Calculated properties

Compound & Symmetry & Case & Method & Remark & Result & expt. \\
\hline
BiTi7Si8O28 & C2 & - & r2SCAN+U & - & density 4.06 g/cm³ & - \\
BaPdO$_3$ & Pm$\bar{3}$m & - & DFT-r2SCAN & - & shear modulus 68 GPa; Young's modulus 175 GPa & - \\
Ti$_2$NbPd & Fm$\bar{3}$m & - & DFT-r2SCAN & - & bulk modulus 156 GPa & - \\
Tl6Si2O7 & P-3 & - & r2SCAN+rVV10 & - & density 7.43 g/cm³; energy above competing phases -56 meV/atom; cohesive energy 4.63 eV/atom & - \\
Ac$_2$OsO$_6$ & P2$_1$/c & - & r2SCAN+rVV10 & - & density 8.77 g/cm³; energy above competing phases 21 meV/atom; cohesive energy 6.38 eV/atom & - \\
Ga$_2$TeSe$_4$ & I4/m & - & HSEsol & - & volume 25.5 Å³/atom & - \\
RbCaBr3 & Pnma & - & G0W0 with spin-orbit coupling & - & calculated band gap 7.12 eV & - \\
Ti$_2$W(001) & C2/m & - & DFT-r2SCAN & on (001), O next to Ti, H to Ti and W & energy of H2O's fragments side by side in r2SCAN -3.48 eV & - \\
Nb$_3$B$_2$ & P4/mbm & nitrogen interstitial & DFT-r2SCAN & - & binding energy of one added N atom 0.26 eV; volume that one added N atom takes up 7.1 Å³; change of the cell's net moment with one N atom added 0.00 μB & - \\
BaMg(CO3)2 & R-3c & - & r2SCAN+U ΔSCF, scaled to measurement & - & estimated energy of Ce³⁺'s lowest 4f-5d absorption 3.87 eV & - \\
K$_4$HfO$_4$ & P$\bar{1}$ & - & DFT-r2SCAN & - & bulk modulus 38 GPa & - \\
Sr$_8$Ta$_{15}$PO$_{48}$ & P1 & - & r2SCANh & - & calculated band gap with spin-orbit coupling 4.36 eV; density 7.56 g/cm³; energy above competing phases 45 meV/atom & - \\
Te$_2$O$_5$ & P2$_1$ & - & HSE06+D3 & - & formation energy -0.93 eV/atom & - \\
CrCoGe & P6$_3$/mmc & - & DFT-r2SCAN & - & largest atomic moment 2.91 μB; magnetisation 0.00 T; size of the spin polarisation at Fermi level 0.00 %; lead of parallel spins over the best other order -146 meV per magnetic atom & - \\
PbMo6S8 & R-3 & (10-11) surface & DFT-r2SCAN & on (10−11), C next to Mo, H to Mo and S & barrier to splitting adsorbed CH4 in r2SCAN 1.45 eV; barrier to splitting gaseous CH4 in r2SCAN 1.231 eV; transition-state energy for splitting CH4 in r2SCAN 1.23 eV & - \\
3R-MoS2 & R3m & - & r2SCAN+rVV10 & - & density 4.91 g/cm³; energy above competing phases -258 meV/atom; cohesive energy 5.04 eV/atom & density = 5.0098 g/cm³ (3R, single crystal); MoS2 (molybdenite-2H, P63/mmc): cohesive energy = 5.1411 eV per atom (298 K, enthalpy of atomisation from thermochemical data) \\
K$_2$PtAs$_2$Se$_6$ & P$\bar{3}$ & - & r2SCAN+rVV10 & - & density 5.08 g/cm³; energy above competing phases 20 meV/atom; cohesive energy 3.37 eV/atom & - \\
Mg2ZnO3 & P-3m1 & - & HSE06 (on a learned potential's structures, which DFT didn't relax again where its forces were small, with any size correction from that potential's own relaxations, and in HSE06's lattice) & - & migration barrier for interstitial Cu along the easiest path, by HSE06 0.147 eV & - \\
Ca4MgN & C2/m & - & optB86b-vdW & - & density 1.90 g/cm³; energy above competing phases 125 meV/atom; states at Fermi level 0.68 per eV per atom & - \\
Sr3Ca2Bi3 & P63/mcm & - & r2SCAN+rVV10 & the magnetic order is undecided & largest atomic moment 0.06 μB; magnetisation 0.04 T; size of the spin polarisation at Fermi level 27 % & - \\
KYbSe$_2$ & R$\bar{3}$m & - & r2SCAN+rVV10 & - & largest atomic moment 0.68 μB; magnetisation 0.00 T; size of the spin polarisation at Fermi level 0.00 %; lead of parallel spins over the best other order -5 meV per magnetic atom & ordered moment = 0.58 μB (single crystal, for Yb, nuclear Schottky anomaly in zero-field heat capacity) \\
Y$_2$C electride & R$\bar{3}$m & - & r2SCAN+rVV10 & - & bulk modulus 66 GPa & - \\
TmAgMo$_2$O$_8$(112) & P4/nnc & - & DFT-r2SCAN & - & surface energy 0.52 J/m2 & - \\
Ca$_2$Os$_3$B$_5$ & C2 & - & DFT-r2SCAN & - & volume 14.0 Å³/atom & volume = 14.06 Å³/atom (diffraction) \\